Calculated properties

HSE run on Rb4Ag2H3I4F5 (P1) finished: calculated minimum direct energy gap = 3.79 eV, bandgap calculated with spin–orbit coupling (SOC) = 3.52 eV
HSE run on Sr2MgMoO6 (I4/m) finished: calculated minimum direct energy gap = 3.56 eV, bandgap calculated with spin–orbit coupling (SOC) = 3.54 eV; vs expt.: band gap 2.7 eV (powder, diffuse reflectance)
HSE run on AgZn2InS4 (I-42m) finished: calculated minimum direct energy gap = 2.18 eV, bandgap calculated with spin–orbit coupling (SOC) = 2.17 eV, density ρ = 4.50 g/cm3, energy above the lowest-energy combination of other phases = 17 meV/atom; vs expt.: Ag0.5In0.5ZnS2 (alloy): optical gap 1.95 eV (solid solution of ZnS and AgInS2)
HSE run on cubic SrGeO3 finished: calculated minimum direct energy gap = 2.69 eV, bandgap calculated with spin–orbit coupling (SOC) = 1.97 eV; vs expt.: smallest direct gap 3.5 eV (cubic perovskite), band gap 2.7 eV (cubic perovskite)
r2SCAN+U run on CrIrWO6 (P4_2nm) finished: calculated minimum direct energy gap = 0.63 eV
HSE run on K3Sc3PoSe5 (P-62m) finished: calculated minimum direct energy gap = 2.40 eV, bandgap calculated with spin–orbit coupling (SOC) = 1.65 eV
HSE run on Zn2(NH2)F3 (P2_1/m) finished: calculated minimum direct energy gap = 4.89 eV
HSE run on Sr7Ru12O36(O2)2 (C2/m) finished: calculated minimum direct energy gap = 1.82 eV
HSE run on BaLu2O4 (Cmcm) finished: calculated minimum direct energy gap = 4.47 eV, density ρ = 8.67 g/cm3, energy above the lowest-energy combination of other phases = 45 meV/atom
HSE run on NaGaSe2 (I4/mcm) finished: calculated minimum direct energy gap = 2.78 eV, bandgap calculated with spin–orbit coupling (SOC) = 2.60 eV
HSE run on Sr2CoSi2O7 (P-421m) finished: calculated minimum direct energy gap = 4.58 eV, density ρ = 3.99 g/cm3, energy above the lowest-energy combination of other phases = -16 meV/atom
HSE run on Cs2SbOF5 (Cm) finished: calculated minimum direct energy gap = 5.06 eV, bandgap calculated with spin–orbit coupling (SOC) = 5.06 eV